Experimentally, unstrained LiH3O2 (C2/m) has a volume of 7.59 Å³/atom (diffraction). PET-OMat-S+D3(BJ) (machine-learned potential) gives LiH3O2 (C2/m) ((001) biaxial strain, ε = +1.5%) a volume of 7.5 Å³/atom.
PET-OMAD-S (machine-learned potential) predicts that ordered GaP0.5As0.375Sb0.125 (P3m1) has a volume of 22.0 Å³/atom.
As measured, C10H8N2S2 (P21/c) at ambient pressure has a volume of 10.94 Å³/atom (153 K, diffraction). HSE06+D3 predicts that C10H8N2S2 (P21/c) (at 1.5 GPa) has a volume of 9.9 Å³/atom.
HSE06 predicts that W4ReMo3Sn4 (Amm2) (-0.75% biaxial strain in the (100) plane) has a volume of 18.1 Å³/atom.
PBEsol predicts that In5N2As2Sb (R3m) (+2% uniaxial strain along [0001]) has a volume of 23.9 Å³/atom.
BEEF-vdW gives Pd5CdSb (P4/mmm) a volume of 18.2 Å³/atom.
PBEsol gives Li3MoO3Br3 (R3) a volume of 16.8 Å³/atom.
PET-OMat-S (machine-learned potential) gives Pb2HgS2Te (I-4m2) a volume of 36.4 Å³/atom.